Simulation summary

Compound; Symmetry; Case; experimental value; Method; E_vac − E_VBM [eV]
ferroelectric lithium metatantalate; R3c; (11-20) surface plane, 10.3 Å thin film; -; PBEsol; 6.84
hexagonal yttrium sesquioxide; P-3m1; (0001) surface plane, 11.8 Å thin film; -; HSE06@PBE; 7.56
gallium sesquiselenide (Ga2Se3); -; slab model of the (010) surface, ca. 12 Å thick, outermost selenium exchanged for tellurium; -; PBE; 5.23
CdI2-type magnesium diiodide; -; freestanding sheet, 2L; -; HSE06@PBE; 6.97
BiSbTe3; -; freestanding sheet; -; HSE06@PBE; 5.29
Pb2SeTe; P-1; (001) surface, 21.8 Å film; -; LDA; 4.20
alpha-cristobalite silicon(IV) oxide; -; (100) surface plane, 7.6 Å thin film; SiO2 (amorphous): ionisation energy = 9.4 eV; PBE; 7.99
2H-elemental silicon; -; (11-20) surface plane, hydrogen-terminated film, 15.3 Å thick; -; r²SCAN; 4.65
β-trigermanium tetranitride; P63/m; (0001) surface plane, 7.7 Å thin film; -; LDA; 6.21
rocksalt baria; -; (110) surface plane, 6.0 Å thin film; BaO (Fm-3m): ionisation energy = 5 eV (photoemission threshold); HSE06@PBE; 3.66
zirconium(IV) oxide (ZrO2); Pca21; (100) surface plane, 10.4 Å thin film; -; r²SCAN; 7.65
ottemannite Sn2S3; Pnma; (010) surface, 7.6 Å film; Sn2S3 (Pnma): ionisation energy = 4.66 eV (single crystal, XPS valence band edge and secondary electron cutoff); HSE06@PBE; 6.27